First-principles data

At the DFT (LDA) level, GaPO4 (gallium(III) phosphate) (space group I-4, no. 82) shows a volume per atom of 14.0 A^3/atom. Experimentally, GaPO4 (P3121) has a volume of 12.60 Å³/atom (173 K, diffraction).
According to DFT (PBEsol), NbCrC (space group P3m1, no. 156) has a volume per atom of 11.7 A^3/atom.
At the rigid-ion Morse (force field) level, ordered Ge0.25Si0.75O2 (space group C2/m, no. 12) (-1.5% (100) biaxial strain) shows a volume per atom of 8.5 A^3/atom.
According to DFT (PBEsol), Na5FBr4 (space group I4/mmm, no. 139) has a volume per atom of 25.5 A^3/atom.
At the DFT (PBEsol) level, LaGa2 (space group P6/mmm, no. 191) shows a volume per atom of 23.1 A^3/atom. As measured, LaGa2 (P6/mmm) has a volume of 23.79 Å³/atom (diffraction).
According to DFT (PBEsol), half-Heusler NiMnSb (at 10 GPa) has a volume per atom of 15.4 A^3/atom. As measured, NiMnSb (F-43m) at ambient pressure has a volume of 17.23 Å³/atom (diffraction).
At the PET-OMat-S (machine-learned potential) level, stannite Cu2CoSiS4 (remark: not the ground state) shows a volume per atom of 17.8 A^3/atom. In the lab, it shows a volume of 17.87 Å³/atom (diffraction).
At the PET-OMat-S (machine-learned potential) level, ordered Hf0.5Zr0.5C (space group R-3m, no. 166) (uniaxial strain ∥ [1-100]: -1.2%) shows a volume per atom of 12.7 A^3/atom.